formula  symmetry  system  theory  remark  theoretical direct band gap [eV]  measured
orthorhombic Cs2SO4  Pnma, #62  -  DFT (r2SCAN)  -  6.04  -
zircon-type VYO4  -  -  r2SCAN0  -  5.69  band gap = 3.5 eV (host of activated phosphor)
orthorhombic Eu3In2P4 (europium indium phosphide)  Pnnm, #58  -  r2SCAN0  -  1.33  band gap = 0.45 eV (orthorhombic, 298 K)
orthorhombic Th2Se5 (thorium selenide)  Pbcn, #60  r2SCAN-optimized structure  CAM-B3LYP  -  3.63  -
CoP2  P21/c  -  r2SCANh  -  0.89  band gap = 0.34 eV (powder, temperature dependence of resistivity)
ZnCo2O4  Fd-3m  on the r2SCAN+U structure  hybrid DFT (HSE06)  -  4.04  ZnCo2O4 (Fd-3m): band gap = 1.3 eV (film, x-ray photoemission and absorption with optical spectroscopy)
defect chalcopyrite CdGa2S4  I-4  -  hybrid DFT (HSE06)  -  3.27  smallest direct gap = 3.25 eV (thiogallate, 300 K, forbidden transition, optical)
tetragonal ZnIn2Te4 (zinc indium telluride)  I-4, #82  -  revTPSS  -  1.06  smallest direct gap = 1.87 eV (reflectivity)
monoclinic Re4Si7 (rhenium silicide)  Cm, #8  -  r2SCAN0  -  1.24  ReSi1.75 (alloy, triclinic, P1): smallest direct gap = 0.36 eV (298 K, optical measurements)
tetragonal Pb2CsBr5  I4/mcm, #140  cell and ions relaxed in r2SCAN+rVV10  QSGW  -  5.98  -
zabuyelite (Li2CO3)  C2/c  -  optB88-vdW  -  5.21  optical gap = 7.5 eV (roughly, between 7.1 and 7.6 eV by the onset's assumed shape, at 295 K, by reflection electron energy loss spectroscopy)
diaspore (AlO2H)  -  -  HSEsol  -  7.90  -
orthorhombic Li2SiO3  Cmc21, #36  r2SCAN-optimized structure  GLLB-SC  -  9.38  -
Na2SO3  P-3  -  BEEF-vdW  -  5.32  -
Bi2MoO6  P21/c  -  PBE+U  -  2.71  -
CsSmCdSe3  Cmcm  -  HSE06+D3  4f levels left out  3.07  band gap = 2.45 eV (single crystal, (001) face)
triclinic Tl4Ta2S11 (thallium tantalum sulfide)  P-1, #2  -  vdW-DF-cx  -  1.38  -
CsGdZnTe3  Cmcm  -  revPBE  -  0.94  band gap = 2.12 eV (orthorhombic, approximate)
KInS2  C2/c  on the r2SCAN+rVV10 structure  mTASK  -  4.26  -
orthorhombic BiPS4  Ibca, #73  -  OFR2  -  1.52  -
rock-salt PbSe  Fm-3m, #225  cell and ions relaxed in r2SCAN+rVV10  PBE0  -  1.27  smallest direct gap = 0.29 eV (rocksalt, 300 K, direct)
corundum-type V2O3  -  -  HSE06+D3  -  2.10  V2O3 (C2/c): band gap = 0.6 eV (at an unstated temperature)
rock-salt SrO  -  r2SCAN-optimized structure  QSGW  -  7.39  smallest direct gap = 5.79 eV (NaCl type, single crystal, 2 K, direct gap at X point)
antifluorite Mg2Ge  Fm-3m, #225  r2SCAN-optimized structure  r2SCANh  -  2.04  smallest direct gap = 1.64 eV